Calculated properties

Calculations on C12H20CoN2O12 (C2/m) (at 2 GPa) with rVV10 (remark: without LO-TO splitting) yield a highest phonon wavenumber at q = 0 (without LO–TO splitting) of 3344 cm-1. Calculations on PdAuAg2Bi6 (P2) with MACE-MPA-0 (machine-learned potential) (remark: without LO-TO splitting) yield a highest phonon wavenumber at q = 0 (without LO–TO splitting) of 118 cm-1. With SevenNet-l3i5 (machine-learned potential), we obtain for Ca2Fe2Cu (Immm) (remark: not the ground state; doubtful: it relaxed to a cell whose proportions differ from the given one's by over 8%; without LO-TO splitting) a highest phonon wavenumber at q = 0 (without LO–TO splitting) of 287 cm-1. Calculations on LaHfNbO6 (P312) with DFT (PBEsol) (remark: without LO-TO splitting) yield a highest phonon wavenumber at q = 0 (without LO–TO splitting) of 709 cm-1. Calculations on Nb4W5Co (P4/mmm) with PET-OMat-S (machine-learned potential) (remark: without LO-TO splitting) yield a highest phonon wavenumber at q = 0 (without LO–TO splitting) of 249 cm-1. With PET-MAD-S 1.6 (machine-learned potential), we obtain for Hf3ZrN4 (Pm-3m) (remark: without LO-TO splitting) a highest phonon wavenumber at q = 0 (without LO–TO splitting) of 501 cm-1. Calculations on Cu7Au (P-6m2) with EAM (force field) (remark: without LO-TO splitting) yield a highest phonon wavenumber at q = 0 (without LO–TO splitting) of 239 cm-1. Experiment gives CO2 (alpha-CO2 (cubic), Pa-3) a highest zone-centre phonon of 2344 cm⁻¹ (film, 65 K, infrared transmission spectroscopy). Calculations on CO2 (P4_2/mnm) (at 6 GPa) with DFT-LDA (remark: without LO-TO splitting) yield a highest phonon wavenumber at q = 0 (without LO–TO splitting) of 2451 cm-1. With DFT (PBEsol), we obtain for Fe2PtPdNi2 (P4/mmm) (remark: without LO-TO splitting) a highest phonon wavenumber at q = 0 (without LO–TO splitting) of 275 cm-1. Calculations on nickeline (NiAs) (+1.5% biaxial strain in the (0001) plane) with DFT-LDA (remark: without LO-TO splitting) yield a highest phonon wavenumber at q = 0 (without LO–TO splitting) of 311 cm-1. With PET-OMat-S (machine-learned potential), we obtain for TiPdNiGa (F-43m) (remark: without LO-TO splitting) a highest phonon wavenumber at q = 0 (without LO–TO splitting) of 213 cm-1. With MACE-MPA-0+D3(BJ) (machine-learned potential), we obtain for Zn4ScGaO7 (P6_3/mmc) (remark: without LO-TO splitting) a highest phonon wavenumber at q = 0 (without LO–TO splitting) of 610 cm-1.